DFT results

Ag7Cu [Cmmm] / HSE06 / mean atomic volume: 17.0 A^3/atom
CdAsP [I212121] / PET-OMat-S (machine-learned potential) / formation energy from the elements: -0.07 eV per atom
ScBiSe3 [P-1], using the ScBiS3 cell parameters / HSE06 / calculated E_gap: 1.62 eV
CoPtPd2 [I-4m2] / HSE12 (remark: doubtful: the run may have ended in a false, metastable or unconverged electronic or spin state) / density of electronic states g(E) within roughly 0.2 eV on either side of the Fermi level: 0.516 states/eV per atom / spin polarization near EF: -48.38 %
Ag2MgSiO4 [I-4], at p = 4 GPa / DD-RSH-CAM / calculated minimum direct band gap: 4.297 eV
Sn2BiAsSe5 [Cmc21] / PET-OMAD-S (machine-learned potential) / lowest zone-center optical phonon frequency (negative if imaginary): -56.17 cm^-1
Hf3ZrPd4Ge4 [Pm], biaxial ε∥ = +0.5%, (001) plane / r2SCAN / a-axis length: 6.698 Å / cell length b: 3.959 Å / c lattice constant: 7.675 Å / density: 10.96 g/cm^3 / mean nearest-neighbor separation: 2.610 Å / shortest Hf nearest-neighbour distance: 2.762 Å
rhombohedral Po / HSE06 / mean atomic volume: 36.3 A^3/atom; vs measured: volume = 36.61 Å³/atom (diffraction)
Ta3NbRu2 [C2/m] / r2SCAN / formation energy from the elements: -0.31 eV per atom
MoCl3 [Pm-3m] / r2SCAN / density: 3.087 g/cm^3 / mean nearest-neighbor separation: 2.387 Å / a-axis length: 4.774 Å / ⟨dNN⟩ (Cl site, 2-fold coordination): 2.387 Å; vs measured: MoCl3 (α, C2/m): density = 3.74 g/cm³
Ag4NpO5 [I4/m] / PBEsol / density of electronic states g(E) within roughly 0.2 eV on either side of the Fermi level: 0.233 states/eV per atom / GH: 25.25 GPa / Hill-averaged Young's modulus: 69.40 GPa / elastic stiffness coefficient c11: 107.0 GPa / elastic stiffness coefficient c12: 58.13 GPa / elastic stiffness coefficient c13: 83.66 GPa
TlAlF6 [R-3] / r2SCAN / density: 5.675 g/cm^3 / mean nearest-neighbor separation: 1.853 Å / a-axis length: 5.031 Å / c lattice constant: 13.83 Å / ⟨dNN⟩ (Al site, 6-fold coordination): 1.807 Å
C3H12AlN [R3m] / LDA (remark: doubtful) / directional harmonic mean hole mass ⟨1/mh*⟩⁻¹: 2.983 m0
LaNbP2 [R-3m], on the lattice of LaHfP2 / HSE06 / density of electronic states g(E) within roughly 0.2 eV on either side of the Fermi level: 0.306 states/eV per atom / average Fermi velocity: 4.842 10⁵ m/s
Ir2Rh4Al3Cd3 [Pmmm], using the Ir2Rh4Al3Ga3 cell parameters / TASK / density of electronic states g(E) within roughly 0.4 eV on either side of the Fermi level: 0.273 states/eV per atom
HfTiSnS6 [R-3], R-3 order with 0% unlike pairs / HSE06+D3 / calculated E_gap: 1.11 eV
MgYRh2Sn2 [P-3m1], on the lattice of MgYRh2Ge2 / PBEsol / bulk modulus B0: 175 GPa
BiBr3 [P21/c], +1% strain along [010], no Poisson relaxation / rev-vdW-DF2 / CBM effective mass: 0.61 m0
AgCN [R3m] / rev-vdW-DF2 / elastic stiffness coefficient c44: -0.56 GPa
C5FeO5 [C2/c], at p = 8 GPa / mBJ (remark: doubtful) / directional harmonic mean hole mass ⟨1/mh*⟩⁻¹: 6.494 m0
WFe5 [P-62m] / PET-OMat-S (machine-learned potential) / lowest zone-center optical phonon frequency (negative if imaginary): 129.3 cm^-1
ZrSe2 [R-3m] / RPA@r2SCAN / formation energy from the elements: -1.49 eV per atom
PbO2 [Pnma], biaxial ε∥ = -1.5%, (010) plane / r2SCAN / strain energy per atom: 3.942 meV/atom / avg. in-plane stress (+ = tension): -2.884 GPa
Ti3VC4 [Cmmm] / GFN1-xTB (tight binding) / mean atomic volume: 9.3 A^3/atom